Benchmark for Rb2NaNiF6 (Fm-3m)

### Lattice constant a
| source | value | notes |
|---|---|---|
| expt. | 8.37 Å | powder |
| DFT (r2SCAN) | 8.312 Å | calculated |
| PBE+U | 8.527 Å | calculated |